Computed values

Task: estimate the HSE12s result for MoCrAs2 [Pmc21, #26] (at p = 8 GPa).
Answer: average DOS within approximately ±0.2 eV of the Fermi level 0.378 states/eV per atom

Q: What does PET-OMat-S (machine-learned potential) give for Ba3SrRh2O9 [P-3m1]?
A: The elastic stiffness constant C44 is 52.00 GPa, the ν_VRH is 0.265, the polycrystalline longitudinal sound velocity is 4.997 km s⁻¹, the aggregate shear-wave velocity VS is 2.827 km s⁻¹ and the θD from elastic constants is 370.3 K.

Measurements on SiO2 (amorphous) find an electron mass of 0.5 m_e (film, tunnelling effective mass, thermally grown thin oxide, Fowler-Nordheim tunnelling).
Q: What does DFT (PBEsol) give for β-tridymite SiO2 [P63/mmc] (+2.25% shear strain between [11-20] and [0001])?
A: The me* is 0.58 m_0.

Q: What does DFT (PBEsol) give for TaHf2TiSi4 [Pmmm, #47] (uniaxially strained by +1.5% along [100])?
A: The average volume per atom is 16 Å^3/atom.

Task: estimate the DFT (r2SCAN) result for Sc4SiGe3 [Cm].
Answer: ⟨dNN⟩ (Sc site, 15-fold coordination) 3.219 Å

Q: What does HSE06+D3(BJ) give for vacancy-ordered double perovskite Rb2PdBr6 [Fm-3m]?
A: The calculated band gap is 1.3 eV.

Task: estimate the DFT (PBEsol) result for Ga2In8AsPSb8 [C222, #21].
Answer: ΔEf -0.1 eV atom⁻¹

Q: What does GW (G0W0 from r2SCAN) give for MgCd3S4 [R3m]?
A: The calculated band gap is 2.6 eV.

Task: estimate the DFT (PBEsol) result for KPN2 [Fd-3m, #227] (remark: doubtful).
Answer: reciprocal of the direction-averaged inverse hole effective mass 0.707 m_0

Task: estimate the DFT (PBEsol) result for Pb2HfSrO6 [F-43m, #216].
Answer: me* 0.36 m_0

Q: What does hybrid DFT (HSE06) give for Ga5PdRu4 [P4/mmm, #123] (remark: without LO-TO splitting)?
A: The top zone-centre optical mode is 244 1/cm.

Q: What does PBEsol+DMFT give for VMg2O3 [C2/m, #12]?
A: The max. long-lived d moment (PM state) is 2.871 μB and the largest equal-time local magnetic moment of any d shell is 2.955 μB.

Task: estimate the DFT (PBEsol) result for BiZnMg3CsAs2 [Pmm2, #25].
Answer: reciprocal of the direction-averaged inverse hole effective mass 0.230 m_0

Task: estimate the PET-OMAD-S+D3(BJ) (machine-learned potential) result for B2Cl3I3 [P-6, #174].
Answer: average volume per atom 31 Å^3/atom

Q: What does BEEF-vdW give for MoLuN3 [Ama2, #40] (remark: doubtful)?
A: The me* is 1.11 m_0.

When InVO4 (Cmcm) is measured, the volume is 13.53 Å³/atom (diffraction).
Task: estimate the PET-OMAD-S (machine-learned potential) result for wolframite-type indium orthovanadate [P2/c, #13].
Answer: average volume per atom 11 Å^3/atom

Q: What does DFT (PBEsol) give for MoCrB8 [Pmn21, #31] (at p = 8 GPa)?
A: The average DOS within approximately ±0.4 eV of the Fermi level is 0.104 states/eV per atom.

Task: estimate the MACE-MPA-0 (machine-learned potential) result for SnIn3Pd2Cu2 [Pmm2, #25] (remark: without LO-TO splitting).
Answer: top zone-centre optical mode 164 1/cm

Q: What does MACE-MPA-0 (machine-learned potential) give for RuKF2Cl2 [P4/mmm, #123]?
A: The elastic stiffness constant C44 is 10.26 GPa, the ν_VRH is 0.302, the polycrystalline longitudinal sound velocity is 4.985 km s⁻¹, the aggregate shear-wave velocity VS is 2.654 km s⁻¹ and the θD from elastic constants is 316.3 K.

Q: What does B1WC give for NaCs3Te4 [Immm, #71] (uniaxially strained by -0.8% along [001])?
A: The calculated smallest direct gap is 1.660 eV.

Task: estimate the DFT (PBEsol) result for NiGeO3 [R-3, #148] (62% unlike-species pairs, R-3 ordering) (remark: not the ground state).
Answer: G_VRH 73.55 GPa, Hill-averaged Young's modulus 195.7 GPa, elastic stiffness constant C11 310.2 GPa, elastic stiffness constant C12 169.7 GPa, elastic stiffness constant C13 127.5 GPa and elastic stiffness constant C33 272.1 GPa

Task: estimate the MACE-MPA-0 (machine-learned potential) result for DyCd3 [Fm-3m, #225] (remark: not the ground state).
Answer: K0 60 GPa

Task: estimate the rev-vdW-DF2 result for HfZrSeTe5 [Pm].
Answer: average volume per atom 28 Å^3/atom

Task: estimate the DFT (r2SCAN) result for GaIn5NAs5 [Cm, #8] (at p = 2 GPa).
Answer: average DOS within approximately ±0.4 eV of the Fermi level 0.093 states/eV per atom